compound & symmetry & system & measured & functional & remark & result \\
\hline
monoclinic GaAsP₂ & Cm & - & - & PBE+D3(BJ) & doubtful & electron band mass 0.29 mₑ \\
WSi3C4 & P3m1 & - & - & WC & - & DOS near EF (about ±0.2 eV) 0.229 states/eV per atom \\
Rb2S & - & (111) film, about 9 Å thick, with Cs for the outermost Rb & - & WC & - & valence band maximum below the vacuum level 2.15 eV \\
hexagonal TbYGa₄ & P6/mmm & neutral Y_Tb, calculated in a cell of 24 atoms & - & DFT-PBEsol & - & average outward displacement of the defect's nearest neighbors 0.005 angstrom; maximum host-atom displacement 0.014 angstrom \\
KLiTa2O6 & R3 & neutral O vacancy (4-fold site), 30-atom cell & - & r²SCAN+D3(BJ)-ATM & doubtful: the moment doesn't fit the electron count, so bands are partly filled on this k-mesh & net spin magnetisation per cell 1.049 μB; largest single-site spin moment (m_max) 0.058 μB \\
SnSiGe2 & Pm & As substituting for Ge (site 2 of 6), 16.7% As & - & DFT-PBE & - & DOS near EF (about ±0.4 eV) 0.202 states/eV per atom \\
monoclinic InGaSc₂Al₂N₆ & Cm & - & - & PET-OMat-S (machine-learned potential) & - & Debye temperature from elastic wave velocities 556.4 K \\
monoclinic LiPO₂H₂ & C2/m & free-standing 2D crystal, thickness 1 layer & - & PBE+D3(BJ) & - & thickness between the outermost atoms 5.275 angstrom; lattice parameter along the a axis 5.254 angstrom; b-axis lattice constant 9.196 angstrom \\
orthorhombic SnSi₂(010) & Imm2 & 18.4-Å-thick slab passivated with hydrogen & - & PET-MAD-S 1.6 (machine-learned potential) & - & surface energy γ relative to the bulk crystal and gas-phase H₂ 0.409 J/m2 \\
orthorhombic Si₂N₂O(010) & Cmc2₁ & slab thickness = 5.5 Å & - & DFT-PBE & - & valence band maximum below the vacuum level 6.36 eV \\
GeO₂ & - & (001) surface slab, roughly 11 angstroms thick & - & PBE0@PBE & - & electron affinity χ 5.30 eV \\
NaLiH8N6C6O8 & P1 & - & - & RPBE+D3 & doubtful: it includes the strain energy of another functional's geometry & E_f -0.84 eV per atom \\
L12 ScAl3 & Pm-3m & (111) surface, 11.8 Å film & - & DFT-r2SCAN & doubtful: it includes the strain energy of another functional's geometry & surface energy γ 1.35 J/m2 \\
tetragonal Na₄MnN₂S & P4/mmm & neutral V_Na (10-fold site), calculated in a cell of 32 atoms & - & DFT-PBEsol & doubtful & net spin magnetisation per cell 0.551 μB \\
wurtzite BP & P6₃mc & - & BP (F-43m): formation enthalpy -115.5 kJ/mol (298 K, fluorine combustion calorimetry) & PBE+D4 & - & E_f -0.51 eV per atom \\
Ga-I(010) & - & slab thickness = 11.5 Å & - & r²SCAN+D3(BJ) & - & DOS near EF (about ±0.2 eV) 0.560 states/eV per atom \\